formula	space group	method	remark	cell volume per atom [Å³ per atom]	experimental value
WMoPb2O8	No. 82	PET-OMAD-S (machine-learned potential)	-	14.8	-
ordered In0.25Al0.75P	No. 156	PET-OMAD-S (machine-learned potential)	-	21.6	-
AlBN2	P-4m2	LDA	-	7.9	-
ordered Zr0.5Ti0.5O2	No. 12	MACE-MPA-0+D3(BJ) (machine-learned potential)	-	13.1	-
HfGeSi4N8	No. 6	GFN1-xTB (tight binding)	-	12.3	-
gallium trifluoride (GaF3)	No. 167	rVV10	-	11.7	volume = 11.77 Å³/atom (293 K, diffraction)
TiAl	Pmmm	GGA-PBEsol	-	16.3	-
elemental tin (Sn)	No. 194	GGA-PBE	-	36.7	Sn (I41/amd): volume = 27.05 Å³/atom (diffraction)
Pt2GeSi	P21/m	r2SCAN+rVV10	-	15.6	-
SnPt3PdTi4Si3	No. 160	rSCAN	-	17.5	-
Mn	Fm-3m	r²SCAN	-	10.5	Mn (I-43m): volume = 12.20 Å³/atom (diffraction)
AlCuNi	No. 107	MACE-MPA-0 (machine-learned potential)	-	12.1	-
Ga3In3P2Sb4	No. 8	MACE-MPA-0+D3(BJ) (machine-learned potential)	-	28.4	-
Zn4Hg3CdSe8	No. 160	GGA-PBE	-	26.9	-
Cd2ZnS3	No. 36	PET-OMat-S+D3(BJ) (machine-learned potential)	-	23.1	-
SnCaSr	No. 62	vdW-DF-C09	-	33.7	volume = 35.12 Å³/atom (diffraction)
SnSi2Ge3	No. 36	r²SCAN	-	23.4	-
Rh	Fm-3m	rev-vdW-DF2	-	13.8	volume = 13.75 Å³/atom (diffraction)
NiCoTi2Si2	No. 11	MACE-MPA-0 (machine-learned potential)	-	13.2	-
Zn3CdS4	P-43m	GGA-PBE	-	21.6	-
MoHfC	No. 156	GGA-PBE	-	14.2	-
SnIn2Cu3Au3	No. 156	LDA	doubtful: it relaxed to a cell whose proportions differ from the given one's by over 8%	17.2	-
ordered Cd0.5Zn0.5Cl2	No. 12	PBE+D3(BJ)	-	23.0	-
ordered Sn0.5Ge0.5O2	No. 119	CHGNet 0.3.0 (machine-learned potential)	-	12.7	-
L12 GaFe3	-	GGA-PBE	-	12.3	volume = 12.45 Å³/atom (diffraction)
AlGaPSb	No. 160	GGA-PBE	-	25.1	-
MgBa2	No. 140	MACE-MPA-0 (machine-learned potential)	-	50.4	-
CuSi2P3	No. 156	GGA-PBE	-	18.3	-
Sr2HfTiO6	I4/m	SevenNet-0 (machine-learned potential)	-	13.1	-
Ti2SnZrPb2Sr2O12	No. 107	MACE-MPA-0 (machine-learned potential)	-	13.6	-
GeSi7	Pmm2	GGA-PBEsol	-	20.4	-
chromium metal (Cr)	No. 229	GGA-PBE	doubtful	11.5	volume = 11.99 Å³/atom (diffraction)